GeSi13 (No. 160), +1.2% biaxial strain in the (0001) plane
functional: PBEsol
strain energy: 3.774 meV per atom
mean in-plane stress σ∥ (positive = tensile): 2.463 GPa

Co2NiSi6 (No. 139), -0.8% biaxial strain in the (110) plane
functional: PBE
atomic volume: 12.9 Å3/atom

BaPbZr2O6 (Amm2), -1.2% biaxial strain in the (001) plane
functional: PBEsol
longest O bond length in the first coordination shell: 2.239 angstrom
out-of-plane strain ε⊥ for the (001) orientation: 1.162 %

Rb2PbCdCl6 (P4/mmm)
functional: SevenNet-l3i5 (machine-learned potential)
atomic volume: 33.6 Å3/atom

Na2Cd3Se4 (No. 215)
functional: optB88-vdW
E_f: -0.74 eV/atom

Li6CdCl8 (Fm-3m)
functional: PBE
ρ: 2.534 g/cm^3
mean nearest-neighbor separation: 2.618 angstrom
lattice constant a: 10.47 angstrom
average distance from the Li site to its 6 nearest neighbors: 2.617 angstrom

ZrN (No. 194), started as P-3m1
functional: optB86b-vdW
atomic volume: 12.0 Å3/atom
lab value: ZrN (Fm-3m): volume = 11.99 Å³/atom (diffraction)

RuCoTiSi6 (No. 44)
functional: SevenNet-l3i5 (machine-learned potential)
lowest zone-center optical phonon frequency (negative if imaginary): 127.8 cm⁻¹

ZrMn4Al8 (No. 139), at 4 GPa
functional: r²SCAN
N(E) within ~0.4 eV of EF: 0.511 states/eV per atom

HgCl (No. 141)
functional: LDA
remark: doubtful
N(E) within ~0.2 eV of EF: 0.485 states/eV per atom

rock-salt ScN
functional: LDA
atomic volume: 10.9 Å3/atom
lab value: volume = 11.46 Å³/atom (diffraction)

Sr2FeVO6 (No. 123), at 16 GPa
functional: r²SCAN
N(E) within ~0.2 eV of EF: 0.208 states/eV per atom
spin polarisation near the Fermi level: -28.40 %
maximum spin magnetic moment on a single atom: 3.088 Bohr magnetons

Pb2GaTaN4 (No. 99), at 9 GPa
functional: CHGNet 0.3.0 (machine-learned potential)
atomic volume: 14.2 Å3/atom

rutile-type RuO2
functional: GFN1-xTB (tight binding)
atomic volume: 10.6 Å3/atom
lab value: volume = 10.45 Å³/atom (diffraction)

RuCoPd2Si8 (No. 99), +3% biaxial strain in the (001) plane, other dimensions held
functional: WC
N(E) within ~0.4 eV of EF: 0.322 states/eV per atom

Al2NP (P3m1), -1% biaxial strain in the (0001) plane
functional: AM05
strain energy: 2.137 meV per atom
mean in-plane stress σ∥ (positive = tensile): -2.092 GPa